Computed values

- In$_{2}$B$_{4}$As$_{3}$Bi$_{3}$ (P3m1): r²SCAN+SOC formation energy 0.42 eV per atom
- TiRhCu (C2/c): HSE06 hybrid DFT lowest optical phonon at the zone centre (negative if imaginary) 65.49 cm⁻¹
- rhombohedral As4HgSc4Se (R3m), +3% uniaxial strain along [11-20], other dimensions held: DFT (PBEsol) lowest optical phonon at the zone centre (negative if imaginary) 15.11 cm⁻¹
- TaCu$_{2}$Al$_{3}$ (P4/mmm), with the lattice vectors of TaCu$_{2}$Zn$_{3}$: r2SCAN meta-GGA phonon-limited resistivity at 300 K 18.7 μΩ cm
- Ba2ZnO2I2 (C2/m): DFT (PBEsol) electron effective mass 0.34 electron masses
- Cs2K2OIBr (I4mm): HSE06 hybrid DFT computed band gap 2.55 eV
- NaGa$_{4}$ (I4/mmm): HSE06 hybrid DFT volume 20.1 Å³ per atom; vs experiment: volume 19.96 Å³/atom (diffraction)
- KNaAu$_{2}$Te$_{2}$ (Amm2), with the lattice vectors of KNaAu$_{2}$Se$_{2}$: DFT (PBEsol) (remark: without LO-TO splitting) highest zone-center phonon 206 cm⁻¹
- MgZnO2 (P4/nmm): rMS-RPBEl volume 9.9 Å³ per atom
- SbP$_{3}$ (R3): PET-OMAD-S (machine-learned potential) mean lattice thermal conductivity at 300 K 4.680 W/(m K), lattice thermal conductivity across the c axis at 300 K 4.193 W/(m K), lattice thermal conductivity along the c axis at 300 K 5.653 W/(m K), mean lattice thermal conductivity at 300 K with a single isotope of each element 4.686 W/(m K)
- Ca2Hf3O8 (C2/m): DFT-LDA mean electronic relative permittivity 3.873, long-wavelength refractive index (mean over directions) 1.968
- K2VI3F (Immm): AM05 density of states within about 0.2 eV of the Fermi level 0.395 states/eV per atom, spin polarisation near the Fermi level 100 %, largest spin moment on one atom 2.858 μB
- ZrPtGe (F-43m): DFT-LDA (remark: doubtful: it includes the strain energy of another functional's geometry) formation energy -1.04 eV per atom
- Ti$_{5}$S$_{2}$Se$_{6}$Te$_{2}$ (P3m1): r²SCAN+rVV10 (remark: without LO-TO splitting) highest zone-center phonon 362 cm⁻¹
- In$_{4}$As$_{2}$NP (Cm), uniaxial ε_[001] = +3%, ε$_{⊥}$ = 0: DFT (PBEsol) (remark: without LO-TO splitting) highest zone-center phonon 433 cm⁻¹
- PbCdSn$_{2}$Te$_{3}$Se (Pmmm): PET-MAD-S 1.6 (machine-learned potential) shear modulus (Hill average) 22.54 GPa, Young's modulus (Hill average) 57.59 GPa, highest zone-centre vibration of the computed cell 119.2 cm⁻¹, Poisson's ratio (Hill average) 0.277, longitudinal speed of sound in a polycrystal 3.264 km/s, transverse speed of sound in a polycrystal 1.812 km/s
- CdIn$_{2}$SiP$_{4}$ (I-42m): DFT-LDA hole mass (harmonic mean over directions) 0.360 m_e, highest zone-centre vibration of the computed cell 459.8 cm⁻¹
- Al$_{2}$Si$_{2}$O$_{7}$ (C2/m): SevenNet-l3i5 (machine-learned potential) bulk modulus 186 GPa
- CaICl (C2/m): r²SCAN+rVV10 energy of mixing from CaI2 and CaCl2 in the R-3m structure 8.717 meV/atom
- Gd$_{2}$O$_{2}$S (P-3m1), with the lattice vectors of Er$_{2}$O$_{2}$S: HSE06 hybrid DFT computed band gap 3.93 eV; vs experiment: unstrained Gd2O2S (P-3m1): optical gap 4.6 eV (roughly, at an unstated temperature)
- Hf$_{4}$NbMoC$_{6}$ (C2/m): r2SCAN meta-GGA density of states within about 0.4 eV of the Fermi level 0.247 states/eV per atom
- orthorhombic CuGeO$_{3}$ (Pmma), (001) plane strained biaxially by -0.5%: r²SCAN+D3(BJ) (remark: not the ground state) lattice constant a 8.208 Å, lattice constant b 2.922 Å, lattice constant c 4.869 Å, density 5.237 g/cm³, mean distance to the nearest neighbour 1.787 Å, shortest distance from Cu to its first shell of neighbours 1.930 Å; vs experiment: CuGeO3 (Pmma): a = 8.475, b = 2.943, c = 4.802 Å (on the paper's own axes); unstrained CuGeO3 (Pmma): density 5.11 g/cm³
- Zn$_{2}$SiS$_{4}$ (Fd-3m): DFT (PBEsol) (remark: doubtful) static dielectric constant 19.1
- Ti$_{3}$NbCu$_{2}$ (P4/mmm): PET-OMat-S (machine-learned potential) shear modulus (Hill average) 22.84 GPa, Young's modulus (Hill average) 64.49 GPa, elastic constant C11 137.9 GPa, elastic constant C12 133.4 GPa, elastic constant C13 102.7 GPa, elastic constant C33 147.2 GPa